DFT results

Rh<sub>5</sub>Ir<sub>5</sub>Mn<sub>2</sub> [Pmmm], superlattice with 1/1 periodicity; BEEF-vdW; D(E) averaged from about 0.4 eV below to about 0.4 eV above E<sub>F</sub>: 1.052 states/eV per atom; spin polarisation of the electronic states near the Fermi level: 24.16 %; largest local spin magnetic moment μ<sub>spin</sub>: 2.818 μ_B
Ca4Pt4AlCd [Pmmn], 2 + 2 superlattice; GGA-PBEsol; average volume per atom: 21.4 Å^3/atom
NbNi [P4/mmm]; GGA-PBEsol; average volume per atom: 13.7 Å^3/atom
niobium hemicarbide (Nb<sub>2</sub>C) [P-3m1]; r²SCAN; D(E) averaged from about 0.4 eV below to about 0.4 eV above E<sub>F</sub>: 0.412 states/eV per atom
Ru<sub>3</sub>AsP [P3m1], superlattice with 1/1 periodicity; r²SCAN; formation enthalpy: -0.33 eV atom⁻¹
UCaSi<sub>4</sub> [I-4m2], superlattice with 1/1 periodicity; PBEsol+SOC; net magnetization: 0.26 μB per atom
CuRuMg<sub>2</sub> [P4/mmm]; WC; D(E) averaged from about 0.4 eV below to about 0.4 eV above E<sub>F</sub>: 0.491 states/eV per atom
CuNi<sub>3</sub>Ca<sub>2</sub>Ge<sub>2</sub> [P3m1]; SevenNet-0 (machine-learned potential); formation enthalpy: -0.44 eV atom⁻¹
InCdNaS<sub>3</sub> [Cm]; LDA (remark: doubtful: it includes the strain energy of another functional's geometry); formation enthalpy: -0.86 eV atom⁻¹
hafnium diantimonide (HfSb<sub>2</sub>) [P4/nmm]; GGA-PBEsol; average volume per atom: 23.5 Å^3/atom [lab value: HfSb2 (Pnnm): volume 24.00 Å³/atom (diffraction)]
CrInFBr<sub>2</sub> [P4/mmm]; r²SCAN; average volume per atom: 23.5 Å^3/atom
scandium(III) nitride (ScN) [P4<sub>2</sub>/mnm]; GAM; electron band mass: 0.56 mₑ